First-principles data

crystal  symmetry  system  experimental value  method  remark  result
TiWO5  Pmn21  -  -  PBEsol  -  mean atomic volume 13.1 A^3/atom
ordered Ge<sub>0.125</sub>Si<sub>0.875</sub>  P-4m2, tetragonal  -  -  SCAN  -  mean atomic volume 20.3 A^3/atom
ScGe<sub>2</sub>SbS<sub>5</sub>  P3m1, trigonal  -  -  SCAN  -  theoretical bandgap 0.86 eV
PbTiSr<sub>2</sub>O<sub>6</sub>  P4/mmm, tetragonal  -  -  PW91  -  theoretical bandgap 0.19 eV
ordered Sn<sub>0.5</sub>Ge<sub>0.5</sub>N  Ima2, orthorhombic  -  -  r2SCAN  -  theoretical bandgap 0.97 eV
HfZr3O8  R-3m  -  -  PBEsol  -  mean atomic volume 10.8 A^3/atom
InAlO3  Imma  -  -  MACE-MPA-0 (machine-learned potential)  without LO-TO splitting  highest-frequency Γ mode without LO–TO splitting 677 cm^-1
W<sub>2</sub>Nb<sub>2</sub>S<sub>7</sub>Se  P3m1, trigonal  uniaxial strain ε = -3% along [1-100]  -  PBE+D3(BJ)  -  mean strain normal to the load axis 0.620 %
Ta2O5  Cmmm  +3% uniaxial strain along [100]  unstrained Ta2O5 (phase not stated): band gap 4.2 eV (300 K)  HSE06@PBE  -  theoretical bandgap 3.82 eV
ordered Zr<sub>0.5</sub>Ti<sub>0.5</sub>Si<sub>2</sub>  C2/m, monoclinic  -0.8% (100) biaxial strain  -  PBEsol  -  longest center-to-vertex distance in the Si coordination polyhedron 2.872 angstrom; ε<sub>⊥</sub> (normal to the (100) plane) 0.647 %
brownmillerite-type In<sub>2</sub>Sr<sub>2</sub>O<sub>5</sub>  -  uniaxial strain ε = -0.8% along [100]  unstrained In2Sr2O5 (Ima2): volume 15.46 Å³/atom (diffraction)  PBEsol  -  mean atomic volume 15.5 A^3/atom
cadmium silicon arsenide  R3m, rhombohedral  -2.4% (0001) biaxial strain  unstrained CdSiAs2 (I-42d): band gap 1.6 eV  SCAN  -  theoretical bandgap 0.00 eV
4H-silicon carbide  -  -1% (11-20) biaxial strain  unstrained SiC (4H, P63mc): hole mass 1 m_e (density-of-states)  GFN1-xTB (tight binding)  -  orientationally averaged effective hole mass (harmonic average) 1.038 m0; elastic strain energy 3.255 meV/atom; mean biaxial stress (tension positive) -4.660 GPa
SnTiCa<sub>2</sub>O<sub>6</sub>  R3m, rhombohedral  -  -  PBE  -  orientationally averaged effective hole mass (harmonic average) 1.256 m0
VFeBa<sub>4</sub>O<sub>8</sub>  Cmmm, orthorhombic  -  -  PBE+U  -  heat of formation -2.76 eV per atom
NbVN2  P3m1  -  -  PBE  -  mean Fermi velocity ⟨v<sub>F</sub>⟩ 2.605 10⁵ m/s
rock-salt tin monosulfide  Fm-3m, cubic  +2% biaxial (001) strain at constant perpendicular cell length  -  PBEsol  without LO-TO splitting  highest-frequency Γ mode without LO–TO splitting 54 cm^-1
silica  C2/c, monoclinic  +1.6% (010) biaxial strain  -  PBEsol  doubtful  orientationally averaged effective hole mass (harmonic average) 2.330 m0
In<sub>2</sub>Sc<sub>2</sub>YN<sub>5</sub>  R-3m, rhombohedral  -  -  PBEsol  -  single-crystal elastic constant C13 99.49 GPa; single-crystal elastic constant C33 347.8 GPa; single-crystal elastic constant C44 86.15 GPa; Poisson's ratio ν<sub>H</sub> in the Hill approximation 0.264; longitudinal sound velocity v<sub>l</sub> (polycrystalline) 7.160 km/s; isotropic aggregate V<sub>S</sub> 4.057 km/s
Sr2CaTi3O9  Cmmm  -1% uniaxial strain along [010]  -  LDA  -  elastic strain energy 1.143 meV/atom; uniaxial stress (tension positive) -2.984 GPa
Ni<sub>3</sub>PtSi<sub>4</sub>  R3, rhombohedral  uniaxial strain ε = +0.8% along [0001]  -  LDA  -  D(E) averaged from about 0.2 eV below to about 0.2 eV above E<sub>F</sub> 0.376 states/eV per atom
ordered Zr<sub>0.5</sub>Ti<sub>0.5</sub>O<sub>2</sub>  I-4m2, tetragonal  +2% biaxial (001) strain at constant perpendicular cell length  Zr0.5Ti0.5O2 (Pbcn): refractive index 2.2 (film, at 500 nm)  PBEsol+D3(BJ)-ATM  -  lowest ω<sub>opt</sub>(Γ) (< 0 if imaginary) -215.3 cm^-1; mean clamped-ion dielectric constant 5.624; mean long-wavelength refractive index 2.372; linear birefringence (e-ray index minus o-ray index) -0.138
AlV  P4/mmm, tetragonal  -  -  PBE  -  mass density 4.531 g/cm^3; average nearest-neighbor distance 2.662 angstrom; cell parameter a 2.662 angstrom; unit-cell parameter c 4.029 angstrom; average nearest-neighbor distance at the 12-coordinate V site 2.726 angstrom
GeVS<sub>2</sub>Se<sub>2</sub>  -  2D form, in the unit cell of TiVS<sub>2</sub>Se<sub>2</sub>  -  PBEsol  doubtful  total magnetic moment per atom 0.06 μ_B/atom
ordered Cd<sub>0.75</sub>Zn<sub>0.25</sub>Se  Pm, monoclinic  -  -  r2SCAN  -  mean atomic volume 27.1 A^3/atom
Mn6Ni8Au8Si7  Fm-3m  -  -  PBE  -  cell parameter a 11.82 angstrom
ordered NiGe<sub>0.5</sub>Si<sub>0.5</sub>  Pmn2<sub>1</sub>, orthorhombic  uniaxial strain ε = +1% along [010]  -  PBEsol  -  cell parameter a 3.350 angstrom; lattice parameter b 5.303 angstrom; unit-cell parameter c 5.631 angstrom; mass density 7.241 g/cm^3; average nearest-neighbor distance 2.299 angstrom; shortest center-to-vertex distance in the Ge coordination polyhedron 2.340 angstrom
SnSSe  P63mc  -  -  PBE+D3(BJ)  -  cell parameter a 3.750 angstrom; unit-cell parameter c 11.92 angstrom; mass density 5.255 g/cm^3; average nearest-neighbor distance 2.643 angstrom; shortest center-to-vertex distance in the S coordination polyhedron 2.616 angstrom; longest center-to-vertex distance in the S coordination polyhedron 2.616 angstrom
NiPb<sub>2</sub>N<sub>2</sub>  I4/mmm, tetragonal  -  -  PET-OMat-S (machine-learned potential)  doubtful: it includes the strain energy of another functional's geometry  heat of formation 0.58 eV per atom
WMoS2Te2  -  sheet, +2% biaxial strain in its plane  -  PBEsol  -  electron affinity χ 3.99 eV
yttrium hexaboride  Pm-3m, cubic  -  -  LDA  -  mean atomic volume 9.4 A^3/atom
Cu<sub>2</sub>SrO<sub>2</sub>  I4<sub>1</sub>/amd, tetragonal  +2% (001) biaxial strain  -  PBE  -  mean atomic volume 15.6 A^3/atom